Simulation summary

crystal; symmetry; system; functional; remark; computed band gap [eV]; expt.
tetragonal Ga2InAs3; I-4m2, #119; -; rVV10; -; 0.00; -
tetragonal Zn3CoFeBe3; P-4m2, #115; -; vdW-DF-cx; -; 0.00; -
monoclinic NiFeB2 (010) surface; P21/m, #11; 4.5 Å thick layer; PBE; doubtful; 0.00; -
C11b CuHf2 (001) surface; -; 16.5 Å thick layer; PBEsol; -; 0.00; -
monoclinic ReMoWS6; Cm, #8; atomically thin sheet, 2 ML; r2SCAN+D3(BJ); -; 0.00; -
tetragonal Sn2CuCoAu4; I4mm, #107; -; PBEsol; -; 0.00; -
orthorhombic AlGaInAs3 (010) surface; Imm2, #44; 6.2 Å thick layer; PBEsol; -; 0.27; -
orthorhombic PtCoGe2 (100) surface; Pmn21, #31; 5.4 Å thick layer; revPBE; -; 0.00; -
trigonal TiHgN2 (11-20) surface; P3m1, #156; 5.1 Å thick layer; HSE06; -; 2.35; -
cubic AgLi3 (110) surface; Fm-3m, #225; 6.8 Å thick layer; PBE+D4; -; 0.00; -
monoclinic PbGeO2; Pc, #7; atomically thin sheet, 1L; HSE06@PBE; -; 3.27; -
tetragonal HgK2O2 (110) surface; I4/mmm, #139; 8.3 Å thick layer; PBE; -; 2.30; -
ZrTaN; -; (100)-oriented film, ~8 Å thick; AM05; -; 0.00; -
SiSn; P-6m2; (0001) surface, 21.1 Å film, hydrogen-capped; PBEsol; doubtful: the gap is so narrow that the bands may be crossed or inverted; 0.10; -
tetragonal ZrSiSe; P4/nmm, #129; -; LDA; -; 0.00; -
trigonal Cs3Sb2I9; P-3m1, #164; -; HSE06@PBE; -; 1.94; band gap 2.05 eV (layered perovskite)
zinc-blende AlAs; F-43m; (110) surface, 8.0 Å film; HSEsol; -; 1.82; bulk AlAs (zincblende, F-43m): band gap 2.15 eV (300 K, indirect, excitonic gap, photoluminescence)
trigonal SnGe2SeTe2; P3m1, #156; -; HSE06@PBE; -; 0.25; -
rhombohedral Ba2PCl (11-20) surface; R-3m, #166; 4.6 Å thick layer; HSE06@PBE; -; 1.88; -
rhombohedral ordered Mg0.5Zn0.5O (10-10) surface; R-3m, #166; 4.3 Å thick layer; HSE06+D3(BJ); -; 2.11; Mg0.5Zn0.5O (alloy, P63mc): band gap 4.5 eV (film)
tetragonal Al2AgNiRu; I4mm, #107; -; PBEsol; -; 0.00; -
orthorhombic ordered In0.6Ga0.4As (100) surface; Imm2, #44; 6.3 Å thick layer; PBEsol; -; 0.38; -
trigonal Zn2CdMgS4 (11-20) surface; P3m1, #156; 5.9 Å thick layer; PBEsol; -; 2.62; -
monoclinic Nb2ScLaO8; C2, #5; -; HSE06; -; 4.85; -
monoclinic ordered NiP0.5As0.5 (010) surface; C2/m, #12; 3.5 Å thick layer; RPBE; -; 0.00; -
ZrO2; -; (100)-oriented film, thickness ≈ 7 Å, S substituted for the outermost O; HSE06@PBE; -; 2.60; -
monoclinic ordered Sn0.25Ge0.75Te (010) surface; Cm, #8; 4.2 Å thick layer; PBEsol; -; 0.38; -
monoclinic SnCdNa2Se4; C2/m, #12; -; revPBE; -; 0.21; -
PdPt3Ge4; Pm; -; PBEsol; -; 0.00; -
rhombohedral YRbS2 (11-20) surface; R-3m, #166; 6.1 Å thick layer; HSE06@PBE; -; 3.01; YRbS2 (R-3m): band gap 4.04 eV (doped, band edge in photoluminescence excitation)
orthorhombic Sn2ZrHfPb4O12; Amm2, #38; -; PBEsol; -; 2.32; -
MnP-type RuP (100) surface; -; 11.0 Å thick layer; r²SCAN; -; 0.00; -